Relaxed structures from a DFT study of W on Si's site in SiC (F-43m); neutral

They can include metastable forms, forms that only their symmetry keeps from distorting, and reference structures, such as a clean host or a free molecule. Many lattices were held, and may come from another functional.

A supercell with the defect (32 C, 31 Si and 1 W atoms, net moment 2 μB), relaxed in r2SCAN:
64
Lattice="0 8.7081 0 -8.7081 0 0 0 0 8.7081" pbc="T T T"
Si -4.354 0 0
W 0 0 0
Si -6.507 2.201 0.001
Si -4.354 4.354 0
Si 0 4.354 0
Si -2.201 6.507 0.001
C -3.268 1.09 1.09
C -5.429 3.279 1.092
C -1.09 3.268 1.09
C -7.618 5.44 1.09
C -3.279 5.429 1.092
C -5.44 7.618 1.09
C -7.538 1.17 1.17
C -1.17 7.538 1.17
Si -6.507 0.001 2.201
Si -8.707 2.201 2.201
Si -4.354 2.18 2.18
Si -6.528 4.354 2.18
Si -2.18 4.354 2.18
Si -4.354 6.528 2.18
Si -0.001 6.507 2.201
Si -2.201 8.707 2.201
C -5.429 1.092 3.279
C -1.09 1.09 3.268
C -7.616 3.279 3.279
C -3.266 3.266 3.266
C -5.441 5.441 3.266
C -1.092 5.429 3.279
C -7.618 7.618 3.268
C -3.279 7.616 3.279
Si -4.354 0 4.354
Si 0 0 4.354
Si -6.528 2.18 4.354
Si -2.18 2.18 4.354
Si -4.354 4.354 4.354
Si 0 4.354 4.354
Si -6.528 6.528 4.354
Si -2.18 6.528 4.354
C -7.618 1.09 5.44
C -3.279 1.092 5.429
C -5.441 3.266 5.441
C -1.092 3.279 5.429
C -7.616 5.429 5.429
C -3.266 5.441 5.441
C -5.429 7.616 5.429
C -1.09 7.618 5.44
Si -2.201 0.001 6.507
Si -4.354 2.18 6.528
Si -0.001 2.201 6.507
Si -6.528 4.353 6.528
Si -2.18 4.354 6.528
Si -8.707 6.507 6.507
Si -4.354 6.528 6.528
Si -6.507 8.707 6.507
C -1.17 1.17 7.538
C -7.538 7.538 7.538
C -5.44 1.09 7.618
C -7.618 3.268 7.618
C -3.279 3.279 7.616
C -5.429 5.429 7.616
C -1.09 5.44 7.618
C -3.268 7.618 7.618
Si -2.201 2.201 8.707
Si -6.507 6.507 8.707

A supercell with the defect (108 C, 107 Si and 1 W atoms, net moment 2 μB), relaxed in r2SCAN:
216
Lattice="0 13.0622 0 -13.0622 0 0 0 0 13.0622" pbc="T T T"
Si -8.707 0 0
Si -4.355 0 0
Si -10.858 2.205 0.002
Si -6.531 2.179 0
Si -8.698 4.364 0
Si -4.364 4.364 0
Si 0 4.355 0
Si -10.883 6.531 0
Si -6.531 6.531 0
Si -2.178 6.531 0
Si -8.698 8.698 0
Si -4.365 8.698 0
Si 0 8.708 0
Si -6.531 10.884 0
Si -2.206 10.856 0.001
W -0.007 13.055 0.007
C -7.619 1.089 1.089
C -3.269 1.091 1.09
C -9.777 3.286 1.092
C -5.445 3.268 1.09
C -1.091 3.27 1.091
C -11.973 5.443 1.089
C -7.615 5.447 1.09
C -3.268 5.445 1.09
C -9.794 7.617 1.09
C -5.448 7.614 1.09
C -1.089 7.619 1.089
C -11.972 9.793 1.09
C -7.617 9.794 1.09
C -3.287 9.776 1.093
C -9.792 11.972 1.091
C -5.443 11.973 1.089
C -11.89 1.172 1.17
C -1.176 11.886 1.176
Si -10.857 0.002 2.203
Si -6.531 0 2.178
Si -13.06 2.205 2.203
Si -8.702 2.181 2.181
Si -4.358 2.18 2.179
Si -10.881 4.361 2.181
Si -6.531 4.357 2.179
Si -2.18 4.359 2.18
Si -8.705 6.531 2.179
Si -4.357 6.531 2.179
Si 0 6.531 2.178
Si -10.882 8.704 2.179
Si -6.531 8.706 2.179
Si -2.181 8.701 2.181
Si -8.704 10.883 2.18
Si -4.361 10.881 2.181
Si -0.001 10.856 2.206
Si -2.206 13.061 2.206
C -9.776 1.093 3.286
C -5.445 1.089 3.268
C -1.09 1.091 3.269
C -11.97 3.286 3.286
C -7.617 3.269 3.269
C -3.267 3.267 3.267
C -9.793 5.445 3.269
C -5.443 5.443 3.267
C -1.09 5.445 3.268
C -11.973 7.617 3.268
C -7.619 7.619 3.267
C -3.269 7.616 3.269
C -9.795 9.795 3.267
C -5.446 9.793 3.269
C -1.093 9.776 3.287
C -11.972 11.972 3.269
C -7.617 11.972 3.268
C -3.287 11.969 3.287
Si -8.698 0 4.364
Si -4.365 0 4.365
Si 0 0 4.355
Si -10.881 2.182 4.361
Si -6.531 2.179 4.356
Si -2.179 2.18 4.358
Si -8.706 4.356 4.356
Si -4.355 4.356 4.355
Si 0 4.364 4.364
Si -10.883 6.531 4.356
Si -6.531 6.531 4.355
Si -2.179 6.531 4.357
Si -8.707 8.707 4.355
Si -4.356 8.706 4.356
Si 0 8.698 4.365
Si -10.882 10.883 4.358
Si -6.531 10.883 4.357
Si -2.181 10.881 4.361
C -11.973 1.089 5.443
C -7.615 1.09 5.448
C -3.268 1.089 5.445
C -9.793 3.269 5.446
C -5.443 3.267 5.443
C -1.09 3.268 5.445
C -11.972 5.448 5.448
C -7.619 5.443 5.444
C -3.267 5.443 5.443
C -9.795 7.619 5.443
C -5.444 7.619 5.444
C -1.09 7.614 5.448
C -11.973 9.794 5.445
C -7.619 9.795 5.443
C -3.269 9.793 5.446
C -9.794 11.972 5.445
C -5.448 11.972 5.448
C -1.089 11.973 5.443
Si -10.883 0 6.531
Si -6.531 0 6.531
Si -2.178 0 6.531
Si -8.705 2.179 6.531
Si -4.356 2.179 6.531
Si 0 2.179 6.531
Si -10.883 4.357 6.531
Si -6.531 4.355 6.531
Si -2.179 4.357 6.531
Si -8.707 6.531 6.531
Si -4.355 6.531 6.531
Si 0 6.531 6.531
Si -10.883 8.706 6.531
Si -6.531 8.707 6.531
Si -2.179 8.706 6.531
Si -8.705 10.883 6.531
Si -4.357 10.883 6.531
Si 0 10.884 6.531
C -9.794 1.09 7.617
C -5.448 1.09 7.615
C -1.089 1.089 7.619
C -11.973 3.268 7.617
C -7.619 3.267 7.619
C -3.269 3.269 7.617
C -9.795 5.443 7.619
C -5.444 5.443 7.619
C -1.09 5.447 7.615
C -11.972 7.615 7.615
C -7.619 7.619 7.619
C -3.267 7.619 7.619
C -9.793 9.793 7.617
C -5.443 9.795 7.619
C -1.09 9.794 7.617
C -11.973 11.973 7.619
C -7.615 11.972 7.615
C -3.268 11.972 7.617
Si -8.698 0 8.698
Si -4.364 0 8.698
Si 0 0 8.707
Si -10.882 2.18 8.704
Si -6.531 2.179 8.705
Si -2.181 2.181 8.702
Si -8.707 4.356 8.707
Si -4.356 4.356 8.706
Si 0 4.364 8.698
Si -10.883 6.531 8.705
Si -6.531 6.531 8.707
Si -2.179 6.531 8.705
Si -8.706 8.706 8.706
Si -4.355 8.707 8.707
Si 0 8.698 8.698
Si -10.881 10.881 8.702
Si -6.531 10.883 8.705
Si -2.18 10.883 8.704
C -11.972 1.091 9.793
C -7.617 1.09 9.794
C -3.286 1.093 9.776
C -9.795 3.267 9.795
C -5.446 3.269 9.793
C -1.092 3.286 9.777
C -11.973 5.445 9.794
C -7.619 5.443 9.795
C -3.269 5.445 9.793
C -9.793 7.616 9.793
C -5.443 7.619 9.795
C -1.09 7.617 9.794
C -11.97 9.776 9.776
C -7.617 9.793 9.793
C -3.267 9.795 9.795
C -9.777 11.97 9.777
C -5.445 11.972 9.794
C -1.091 11.972 9.792
Si -6.531 0 10.883
Si -2.203 0.002 10.857
Si -8.704 2.18 10.882
Si -4.361 2.182 10.881
Si -0.002 2.205 10.858
Si -10.882 4.359 10.882
Si -6.531 4.357 10.883
Si -2.181 4.361 10.881
Si -8.705 6.531 10.883
Si -4.356 6.531 10.883
Si 0 6.531 10.883
Si -10.881 8.701 10.881
Si -6.531 8.706 10.883
Si -2.179 8.704 10.882
Si -13.06 10.859 10.857
Si -8.702 10.881 10.881
Si -4.358 10.883 10.882
Si -10.858 13.06 10.858
C -1.17 1.172 11.89
C -11.89 11.893 11.89
C -9.793 1.091 11.972
C -5.443 1.089 11.973
C -11.972 3.269 11.972
C -7.617 3.268 11.973
C -3.286 3.286 11.97
C -9.794 5.445 11.973
C -5.448 5.448 11.972
C -1.089 5.443 11.973
C -11.973 7.619 11.973
C -7.615 7.615 11.972
C -3.268 7.617 11.973
C -9.776 9.776 11.97
C -5.445 9.794 11.973
C -1.09 9.793 11.972
C -7.619 11.973 11.973
C -3.269 11.972 11.972
Si -2.203 2.205 13.06
Si -10.857 10.859 13.06

A supercell with the defect (32 C, 31 Si and 1 W atoms, net moment 2 μB), relaxed in HSE06 with r2SCAN's correction to the forces for the k-mesh:
64
Lattice="0 8.6873 0 -8.6873 0 0 0 0 8.6873" pbc="T T T"
Si -4.343 0.001 -0.001
Si -6.49 2.198 0
Si 0.001 4.345 -0.001
Si -2.195 6.492 0
C -3.261 1.087 1.089
C -5.417 3.271 1.09
C -1.088 3.259 1.088
C -7.601 5.426 1.089
C -3.272 5.415 1.09
C -5.428 7.599 1.088
C -7.522 1.166 1.168
C -1.167 7.52 1.167
Si -6.49 0.002 2.196
Si -2.195 0 2.195
Si -8.685 2.197 2.196
Si -4.342 2.176 2.174
Si -6.511 4.345 2.174
Si -2.174 4.344 2.174
Si -4.343 6.513 2.174
Si 0 6.492 2.195
C -5.417 1.088 3.272
C -1.089 1.087 3.261
C -7.599 3.271 3.272
C -3.26 3.258 3.26
C -5.43 5.428 3.26
C -1.09 5.415 3.272
C -7.601 7.599 3.261
C -3.272 7.597 3.272
Si -4.343 0.001 4.343
Si 0.001 0.001 4.343
Si -6.512 2.176 4.343
Si -2.174 2.176 4.342
Si -8.686 4.345 4.343
Si -4.343 4.345 4.343
Si -6.511 6.513 4.342
Si -2.174 6.513 4.343
C -7.601 1.087 5.428
C -3.272 1.088 5.417
C -5.43 3.258 5.43
C -1.09 3.271 5.417
C -7.599 5.415 5.417
C -3.26 5.428 5.429
C -5.417 7.597 5.417
C -1.088 7.599 5.428
Si -6.49 0 6.49
Si -2.196 0.002 6.49
Si -4.343 2.176 6.512
Si 0 2.198 6.49
Si -6.512 4.344 6.512
Si -2.174 4.345 6.511
Si -8.685 6.491 6.49
Si -4.342 6.513 6.511
C -1.168 1.166 7.522
C -7.521 7.519 7.521
C -5.428 1.087 7.601
C -7.601 3.259 7.601
C -3.272 3.271 7.599
C -5.417 5.415 7.599
C -1.089 5.426 7.601
C -3.261 7.599 7.601
W -8.686 0.002 8.686
Si -2.196 2.197 8.685
Si -4.343 4.345 8.686
Si -6.49 6.491 8.685

A supercell with the defect (32 C, 31 Si and 1 W atoms, net moment 2 μB), relaxed in PBEsol with r2SCAN's correction to the forces for the k-mesh:
64
Lattice="0 8.7165 0 -8.7165 0 0 0 0 8.7165" pbc="T T T"
Si -2.203 2.205 0.004
Si -6.512 6.514 0.004
C -3.273 1.09 1.092
C -5.437 3.28 1.094
C -1.092 3.271 1.092
C -7.626 5.443 1.092
C -3.281 5.435 1.094
C -5.445 7.624 1.092
C -7.556 1.161 1.162
C -1.162 7.554 1.162
Si -2.203 0.005 2.203
Si -4.358 2.183 2.182
Si -0.004 2.205 2.203
Si -6.533 4.359 2.182
Si -2.182 4.36 2.182
Si -8.711 6.514 2.203
Si -4.357 6.535 2.182
Si -6.512 8.713 2.203
C -5.437 1.092 3.281
C -1.092 1.09 3.273
C -7.624 3.28 3.281
C -3.271 3.269 3.271
C -5.448 5.446 3.271
C -1.094 5.435 3.281
C -7.626 7.624 3.273
C -3.281 7.622 3.281
Si -8.716 0.001 4.357
Si -4.357 0.001 4.357
Si -6.533 2.183 4.357
Si -2.182 2.183 4.358
Si -8.716 4.359 4.357
Si -4.357 4.359 4.357
Si -6.533 6.535 4.358
Si -2.182 6.535 4.357
C -7.626 1.09 5.445
C -3.281 1.092 5.437
C -5.448 3.269 5.448
C -1.094 3.28 5.437
C -7.624 5.435 5.437
C -3.271 5.446 5.448
C -5.437 7.622 5.437
C -1.092 7.624 5.445
Si -6.512 0.005 6.512
Si -8.711 2.205 6.512
Si -4.357 2.183 6.533
Si -6.533 4.36 6.533
Si -2.182 4.359 6.533
Si -4.358 6.535 6.533
Si -0.004 6.514 6.512
Si -2.203 8.713 6.512
C -5.445 1.09 7.626
C -1.162 1.161 7.556
C -7.626 3.271 7.626
C -3.281 3.28 7.624
C -5.437 5.435 7.624
C -1.092 5.443 7.626
C -7.556 7.554 7.556
C -3.273 7.624 7.626
W -8.716 0.001 8.716
Si -4.357 0.001 8.716
Si -6.512 2.205 8.711
Si -8.716 4.359 8.716
Si -4.357 4.359 8.716
Si -2.203 6.514 8.711
